DFT results

With PBE, we obtain for Fe$_{8}$Co$_{7}$Ni (P4/mmm, #123) (-1% biaxial strain in the (001) plane) (remark: doubtful) a strain energy of 1.617 meV/atom.
With PBEsol, we obtain for IrCoAl$_{2}$ (P4/mmm, #123) (+2.4% uniaxial strain along [100], other dimensions held) an average distance from each atom to its closest neighbor of 2.520 Å, a min. Al–1NN distance of 2.496 Å and a maximum distance from Al to its first-shell neighbors of 3.066 Å.
With revPBE, we obtain for Li2CuW2O8 (P-1) (-1.5% uniaxial strain along [100]) a hole conductivity effective mass (directional harmonic mean) of 1.432 m0 and a highest spin magnetic moment among all atomic sites of 0.570 μ_B. In the lab, Li2CuW2O8 (P-1) shows an ordered moment of 0.65 μB (for Cu, at 1.5 K, by neutron diffraction, on a polycrystal).
Calculations on ordered In$_{0.5}$Al$_{0.5}$P (R3m, #160) (-1.2% uniaxial strain along [11-20]) with SevenNet-l3i5 (machine-learned potential) yield a strain energy of 0.989 meV/atom and a tension-positive uniaxial stress of -1.121 GPa.
Calculations on Fe$_{3}$Ni$_{2}$ (C2/m, #12) (-2.25% uniaxial strain along [001]) with PBE yield a net spin moment of 1.79 μB per atom. In the lab, unstrained Fe0.6Ni0.4 (alloy, Fm-3m) shows a saturation moment per atom of 1.8 μB (experimental value quoted from Swartzendruber et al.).
With PBE+D3, we obtain for chalcopyrite LiInTe$_{2}$ a hole conductivity effective mass (directional harmonic mean) of 0.354 m0, an arithmetic mean of the Voigt and Reuss shear moduli of 13.25 GPa, a VRH-averaged elastic modulus E of 34.97 GPa, an elastic tensor component C$_{11}$ of 42.27 GPa and an elastic tensor component C$_{12}$ of 25.57 GPa.
With PET-OMat-S (machine-learned potential), we obtain for Ir3Cu5 (Cmm2) a cell volume per atom of 13.1 Å³/atom.
With rigid-ion Morse (force field), we obtain for ordered Mg$_{0.4}$Zn$_{0.6}$O (Imm2, #44) (+1.2% biaxial strain in the (010) plane) a cell volume per atom of 12.0 Å³/atom.
Calculations on ordered Cd$_{0.8}$Hg$_{0.2}$S$_{0.4}$Te$_{0.6}$ (Cm, #8) with Stillinger-Weber (force field) yield a B$_{0}$ of 50 GPa.
Calculations on RuO$_{2}$ (I4$_{1}$/amd, #141) with PBEsol yield a theoretical density of 6.229 g/cm3, an average distance from each atom to its closest neighbor of 1.960 Å, a unit-cell edge length a of 3.807 Å, a lattice parameter c of 9.793 Å and a minimum distance from Ru to any other atom of 1.960 Å. As measured, RuO2 (rutile, P42/mnm) has a density of 6.97 g/cm³.
Calculations on rocksalt TiN (+3.6% biaxial strain in the (001) plane) with GFN1-xTB (tight binding) (remark: without LO-TO splitting) yield a maximum zone-center phonon frequency (no LO-TO splitting) of 356 cm-1.
With PW91, we obtain for HfMoO$_{5}$ (Pm, #6) (-1.5% biaxial strain in the (001) plane) a hole conductivity effective mass (directional harmonic mean) of 1.893 m0.
With PBEsol, we obtain for FeNi2Ge (P4/mmm) (+2% biaxial strain in the (001) plane) (remark: not the ground state) an ε$_{⊥}$ (normal to the (001) plane) of -1.912 %.
Calculations on CrTiN$_{2}$ (P6$_{3}$/mmc, #194) with MACE-MPA-0 (machine-learned potential) yield an elastic tensor component C$_{44}$ of 83.38 GPa, a ν (Hill average) of 0.302, a v$_{L}$ (polycrystal) of 7.857 km s⁻¹, a v$_{t}$ (polycrystal) of 4.183 km s⁻¹ and an elastic Debye temperature θ$_{D}$ of 666.9 K.
Calculations on FePSe$_{3}$ (R$\bar{3}$, #148) (-0.5% biaxial strain in the (0001) plane) with PBEsol (remark: doubtful) yield a density of states within about 0.2 eV of the Fermi energy of 0.569 states/eV per atom.
Calculations on Li$_{2}$ZrMoO$_{6}$ (R3, #146) (at 5 GPa) with PBE yield a hole conductivity effective mass (directional harmonic mean) of 2.040 m0.